NaCuCdS2 (space group P3m1) was studied in PBEsol, where its volume per atom equals 19.6 Å3/atom.

Within SevenNet-0 (machine-learned potential), ZnWSi2 (space group I-4m2) is found to have a volume per atom of 13.7 Å3/atom.

Within PBEsol, Cs2SiS3 (space group C2/m) is found to have a volume per atom of 32.4 Å3/atom.

Within PET-OMat-S (machine-learned potential), Al7Ru2Pt5 (space group Cmmm) is found to have a volume per atom of 14.3 Å3/atom.

In2Si2O7 (space group P21/m) was studied in r2SCAN, where its volume per atom equals 11.8 Å3/atom. In the lab, In2Si2O7 (C2/m) shows a volume of 11.89 Å³/atom (300 K, diffraction).

Within r2SCAN, Nb2V2TaSi10 (space group I4/mmm) is found to have a volume per atom of 13.8 Å3/atom.

C4H12Br4FeAs (space group F-43m) was studied in rVV10, where its volume per atom equals 14.9 Å3/atom.

Cs2TeCl4I2 (space group I4/m) was studied in r2SCAN, where its volume per atom equals 37.6 Å3/atom.